HISS gives B19 TiAu (space group Pmma) a calculated band gap of 0.00 eV. BEEF-vdW gives Au2Zn3Cu3 (space group Pmmn) (superlattice period 2 + 2) a calculated band gap of 0.00 eV. HSE06 hybrid DFT gives Hf3Te2Se (space group R32) a calculated band gap of 0.00 eV. r2SCAN meta-GGA gives Nb6InSn (space group P-4m2) (superlattice period 2 + 2) a calculated band gap of 0.00 eV. DFT (PBEsol) gives Ba2CrWNi2As4 (space group C222) (superlattice period 1 + 1) a calculated band gap of 0.00 eV. OFR2 gives TaNb2WGa2 (space group P4mm) (superlattice period 1 + 1) a calculated band gap of 0.00 eV. LAK predicts that ordered CrCoSi0.5Ge0.5 (space group P-6m2) (superlattice period 3 + 3) has a calculated band gap of 0.00 eV. DFT-LDA predicts that Sc2Os3Co (space group R-3m) has a calculated band gap of 0.00 eV. r2SCAN meta-GGA gives YLuBi2O8 (space group P-1) (superlattice period 2 + 2) a calculated band gap of 1.09 eV. AM05 gives ordered CsCuS0.5Se0.5 (space group Amm2) a calculated band gap of 1.84 eV. vdW-DF3-opt1 predicts that Sc2ZnS (space group Cmcm) has a calculated band gap of 0.00 eV. vdW-DF3-opt1 gives tungsten diboride (space group R-3m) a calculated band gap of 0.00 eV. As measured, WB2 (P63/mmc) has a band gap of 0 eV (metallic, no gap).